According to PET-MAD (a learned potential that was trained on r2SCAN), at its own relaxed structure and not DFT's, CsCl-type TlBr has a ΔHf of -1.0 eV/atom. Experiment gives it a formation enthalpy of -173.2 kJ/mol (298.15 K).

At the BLYP level, Ti3O5(OH)2 (C2/m) shows a ΔHf of -2.6 eV/atom.

At the PBE+U level, MnNb2O6 (Pbcn) shows a ΔHf of -2.9 eV/atom.

At the r2SCAN+D4 level, BaY2CuO5 (Pnma, No. 62) shows a ΔHf of -3.0 eV/atom. Experimentally, it has a formation enthalpy of -2660 kJ/mol (orthorhombic Pnma, 298 K, dissolution calorimetry).

At the HSE06 level, D019 LaAl3 shows a ΔHf of -0.5 eV/atom. Measurements on it find a formation enthalpy of -176 kJ/mol (powder, direct calorimetry).

According to vdW-DF3-opt2, B19 TiPt has a ΔHf of -0.9 eV/atom.

At the PET-MAD (a learned potential that was trained on r2SCAN), at its own relaxed structure and not DFT's level, ZrIr (Pm-3m) shows a ΔHf of -0.8 eV/atom.

At the vdW-DF2 level, Eu2ZnGe2OS6 (P-42_1m, No. 113) shows a ΔHf of -1.3 eV/atom.

At the r2SCAN+rVV10 level, InCl3 (C2/m, No. 12) shows a ΔHf of -1.5 eV/atom. In experiments on it, the formation enthalpy is -537 kJ/mol (298 K).

At the vdW-DF3-opt2 level, ReSi (P2_13, No. 198) shows a ΔHf of -0.3 eV/atom. Experimentally, ReSi (P213) has a formation enthalpy of -10.2 kcal/mol (cubic).

According to HSE06, pyrite-type PtSb2 (Pa-3) has a ΔHf of -0.6 eV/atom. In the lab, it shows a formation enthalpy of -159.6 kJ/mol (powder, high-temperature direct synthesis calorimetry).

According to revPBE+D3, B2 CsI has a ΔHf of -1.6 eV/atom. In the lab, CsI (Pm-3m) shows a formation enthalpy of -337 kJ/mol (298 K).

At the r²SCAN level, C40 CrSi2 shows a ΔHf of -0.2 eV/atom. Experimentally, it has a formation enthalpy of -80 kJ/mol (298 K).

At the revPBE+D3 level, SrSeO4 (P2_1/c, No. 14) shows a ΔHf of -1.7 eV/atom. Experiment gives SrSeO4 (P21/c) a formation enthalpy of -1143 kJ/mol (298 K).

At the r2SCAN+rVV10 level, Ca2Fe2O5 (Pnma) shows a ΔHf of -2.5 eV/atom. In experiments on Ca2Fe2O5 (Pnma), the formation enthalpy is -2.453 eV/atom (298 K).

According to LAK, CeNiC2 (Amm2, No. 38) has a ΔHf of -0.2 eV/atom.

According to HSEsol, K2EuGeSe5 (P21/c) has a ΔHf of -1.2 eV/atom.

At the optB86b-vdW level, trigonal LiNbO3 shows a ΔHf of -2.7 eV/atom. Experimentally, it has a formation enthalpy of -1342 kJ/mol, or -2.782 eV/atom (rhombohedral, powder, 298 K, oxide melt solution calorimetry with thermochemical cycle).

At the revPBE+D3 level, rocksalt YbS (Fm-3m, No. 225) shows a ΔHf of -2.3 eV/atom. In experiments on YbS (Fm-3m), the formation enthalpy is -97.9 kcal/mol, or -2.12 eV/atom (298 K).

At the optB86b-vdW level, Li2Mo2O5(SeO3)2 (Pmn2_1, No. 31) shows a ΔHf of -1.7 eV/atom.

At the r2SCAN+D3 level, FeSi-type PdGa shows a ΔHf of -0.7 eV/atom. Experiment gives it a formation enthalpy of -143.2 kJ/mol, or -0.7421 eV/atom (powder, direct synthesis calorimetry).

At the PBEsol level, columbite-type NiNb2O6 shows a ΔHf of -2.3 eV/atom.

At the LDA level, calciotantite (CaTa4O11) shows a ΔHf of -3.3 eV/atom.

According to B3LYP, CaFeSi2O6 (C2/c) has a ΔHf of -2.9 eV/atom. Measurements on CaFeSi2O6 (C2/c) find a formation enthalpy of -2843.4 kJ/mol (hedenbergite, 298 K).